Formula; Space group; System; Functional; Remark; Result; observed
cubic NiTiLa₂O₆; Fm3̄m; -; DFT (r2SCAN); -; calculated band gap 2.04 eV; -
orthorhombic ordered Na₀.₅Li₀.₅TaO₃; Pmm2; -; DFT-PBEsol; -; volume 12.3 Å³ per atom; -
orthorhombic ordered AlP₀.₂₅As₀.₇₅; Pmm2; (001) biaxial strain, ε = +2%; GW (G0W0 from PBE); -; calculated smallest direct gap 1.814 eV; -
cubic NiW₂; Fm3̄m; -; DFT (r2SCAN); without LO-TO splitting; top optical phonon 181 cm⁻¹; -
monoclinic Ge₃C; C2/m; -; DFT-PBE; -; energy of formation 0.43 eV per atom; -
rhombohedral Pb₄Fe₃Ru; R3; -; DFT (LDA); -; "density of states within about 0.2 eV of the Fermi level 1.049 states/eV per atom; spin polarisation near the Fermi level -57.46 %; largest spin moment on one atom 2.182 μB"; -
rhombohedral Cr₂YLaO₆; R3; uniaxial [0001] strain of +2%; HSE03; -; net moment 0.00 μB per atom; -
delta-titanium(III) nitride; -; uniaxial [001] strain of +1%; GFN1-xTB (tight binding); -; volume 9.2 Å³ per atom; unstrained TiN (Fm-3m): volume 9.49 Å³/atom (diffraction)